DFT results

[r²SCAN shifted to the HSE06 gap + SOC] orthorhombic AgBiTe₂ (Pnma): refractive index at 589 nm (along a) = 4.45, refractive index at 589 nm (along b) = 3.95, refractive index at 589 nm (along c) = 4.96
[r²SCAN+rVV10 shifted to the HSE06 gap] triclinic C₁₅H₁₃KN₂OS₂ (P1̄): refractive index at 589 nm (perpendicular to the bc plane) = 1.67, refractive index at 589 nm (at 18° from c) = 1.94, refractive index at 589 nm (at 7° from b) = 2.21
[r²SCAN+U shifted to the HSE06 gap] tetragonal CaLaMo₂O₈ (I4̄): refractive index at 589 nm (across c) = 2.16, refractive index at 589 nm (along c) = 1.98
[r²SCAN shifted to the HSE06 gap] LaCeO2Te (I4mm): refractive index at 589 nm (across c) = 2.38, refractive index at 589 nm (along c) = 2.27
[r²SCAN+U+rVV10 shifted to the HSE06 gap] triclinic NaLi₂MnBr₆ (P1): refractive index at 589 nm (at 33° from c) = 1.98, refractive index at 589 nm (at 59° from a) = 1.79, refractive index at 589 nm (at 49° from a) = 2.11
[r²SCAN+rVV10 shifted to the HSE06 gap] orthorhombic Ba₂OI₂ (Ibam): refractive index at 589 nm (along a) = 1.96, refractive index at 589 nm (along b) = 1.99, refractive index at 589 nm (along c) = 1.98
[r²SCAN shifted to the HSE06 gap] monoclinic CuAuF₆ (P2₁/c): refractive index at 589 nm (along b) = 1.79, refractive index at 589 nm (nearly perpendicular to the ab plane) = 1.73, refractive index at 589 nm (at 10° from a) = 1.77
[r²SCAN+rVV10 shifted to the HSE06 gap] trigonal TlCdRhCl₆ (P312): refractive index at 589 nm (across c) = 2.05, refractive index at 589 nm (along c) = 2.09
[r²SCAN+rVV10 shifted to the HSE06 gap] monoclinic C₁₀H₈N₁₂O₂Zn₂ (C2/c): refractive index at 589 nm (along a) = 1.59, refractive index at 589 nm (perpendicular to the ab plane) = 1.99, refractive index at 589 nm (along b) = 2.06
[r²SCAN shifted to the HSE06 gap] trigonal K₂LiRhH₆ (P3̄m1): refractive index at 589 nm (across c) = 1.78, refractive index at 589 nm (along c) = 1.86
[r²SCAN+rVV10 shifted to the HSE06 gap] monoclinic Rb₆BrCl₂F₃ (C2/m): refractive index at 589 nm (along b) = 1.55, refractive index at 589 nm (at 49° from a) = 1.55, refractive index at 589 nm (at 34° from c) = 1.57
[r²SCAN+U+rVV10 shifted to the HSE06 gap] monoclinic Mn₃TeO₈ (C2/m): refractive index at 589 nm (at 33° from c) = 2.45, refractive index at 589 nm (at 30° from a) = 2.46, refractive index at 589 nm (at 29° from b) = 2.83
[r²SCAN+U shifted to the HSE06 gap] Sr3CrTi2O9 (C2/m): refractive index at 589 nm (at 34° from a) = 2.26, refractive index at 589 nm (at 35° from c) = 2.43, refractive index at 589 nm (along b) = 2.46
[r²SCAN shifted to the HSE06 gap] Th2TaNbN6 (P21/c): refractive index at 589 nm (perpendicular to the ab plane) = 3.67, refractive index at 589 nm (along b) = 3.90, refractive index at 589 nm (along a) = 4.28
[r²SCAN+rVV10 shifted to the HSE06 gap] K2TeBr6 (P4/mnc): refractive index at 589 nm (across c) = 2.43, refractive index at 589 nm (along c) = 2.41
[r²SCAN shifted to the HSE06 gap] Rb4OsO4 (I4/m): refractive index at 589 nm (across c) = 2.01, refractive index at 589 nm (along c) = 1.84
[r²SCAN+U+rVV10 shifted to the HSE06 gap] monoclinic NaIn₃Cr₂Cl₉ (C2/m): refractive index at 589 nm (at 44° from a) = 1.26, refractive index at 589 nm (at 44° from c) = 2.12, refractive index at 589 nm (along b) = 2.19
[r²SCAN shifted to the HSE06 gap] trigonal EuAl₂Si₂O₈ (P3̄c1): refractive index at 589 nm (across c) = 1.57, refractive index at 589 nm (along c) = 1.58
[r²SCAN shifted to the HSE06 gap] hexagonal CaF₂ (P6̄2m): refractive index at 589 nm (across c) = 1.52, refractive index at 589 nm (along c) = 1.51; vs measured: CaF2 (Fm-3m): refractive index = 1.434 (at 589 nm); CaF2 (fluorite, Fm-3m): refractive index = 1.4339 (at 589 nm)
[r²SCAN+U shifted to the HSE06 gap] orthorhombic MnP₃O₉ (P2₁2₁2₁): refractive index at 589 nm (along a) = 1.73, refractive index at 589 nm (along b) = 1.74, refractive index at 589 nm (along c) = 1.64
[r²SCAN+U+rVV10 shifted to the HSE06 gap] Li2Mn(SO4)2·2H2O (P21/c): refractive index at 589 nm (at 37° from c) = 1.58, refractive index at 589 nm (along b) = 1.58, refractive index at 589 nm (at 45° from a) = 1.60
[r²SCAN shifted to the HSE06 gap + SOC] monoclinic CePtCl₆ (C2/m): refractive index at 589 nm (along b) = 2.05, refractive index at 589 nm (along c) = 2.58, refractive index at 589 nm (perpendicular to the bc plane) = 3.47
[r²SCAN+rVV10 shifted to the HSE06 gap] monoclinic C₈H₁₀N₄OS₂ (P2₁): refractive index at 589 nm (at 3° from a) = 1.70, refractive index at 589 nm (along b) = 1.98, refractive index at 589 nm (nearly perpendicular to the ab plane) = 2.06
[r²SCAN shifted to the HSE06 gap] monoclinic RaHf(AsO₄)₂ (C2/m): refractive index at 589 nm (along b) = 1.72, refractive index at 589 nm (at 11° from a) = 1.74, refractive index at 589 nm (at 15° from c) = 1.76
[r²SCAN+U shifted to the HSE06 gap] triclinic CaCrAmO₄ (P1̄): refractive index at 589 nm (at 22° from a) = 2.12, refractive index at 589 nm (at 45° from c) = 2.17, refractive index at 589 nm (at 44° from b) = 2.19
[r²SCAN+rVV10 shifted to the HSE06 gap] monoclinic Cs₄Ti₃S₁₄ (C2/c): refractive index at 589 nm (at 9° from c) = 2.43, refractive index at 589 nm (along b) = 2.44, refractive index at 589 nm (nearly perpendicular to the bc plane) = 2.92
[r²SCAN+rVV10 shifted to the HSE06 gap] tetragonal AgCuIn₂Te₄ (I4̄2m): refractive index at 589 nm (across c) = 3.35, refractive index at 589 nm (along c) = 3.87
[r²SCAN shifted to the HSE06 gap + SOC] monoclinic YBiCl₆ (C2): refractive index at 589 nm (perpendicular to the ab plane) = 1.95, refractive index at 589 nm (along a) = 2.03, refractive index at 589 nm (along b) = 2.03
[r²SCAN+rVV10 shifted to the HSE06 gap] monoclinic In₂S₃ (C2/m): refractive index at 589 nm (at 13° from a) = 2.52, refractive index at 589 nm (along b) = 2.76, refractive index at 589 nm (at 16° from c) = 2.89; vs measured: In2S3 (γ, P-3m1): refractive index = 2.84 (300 K, Sb-doped)
[r²SCAN shifted to the HSE06 gap + SOC] CaSn4Te5 (Immm): refractive index at 589 nm (along a) = 3.84, refractive index at 589 nm (along b) = 3.18, refractive index at 589 nm (along c) = 3.55
[r²SCAN shifted to the HSE06 gap] triclinic K₂BaPu₃O₁₂ (P1̄): refractive index at 589 nm (at 29° from c) = 2.07, refractive index at 589 nm (at 52° from a) = 2.18, refractive index at 589 nm (at 61° from b) = 2.26
[r²SCAN shifted to the HSE06 gap] hexagonal BaTiO₃ (P6₃/mmc): refractive index at 589 nm (across c) = 2.22, refractive index at 589 nm (along c) = 2.31; vs measured: BaTiO3 (P4mm): refractive index = 2.4 (at 500 nm, along c); BaTiO3 (phase not stated): refractive index = 2.437 (single crystal, at 633 nm, in the basal plane, ferroelectric 4mm phase)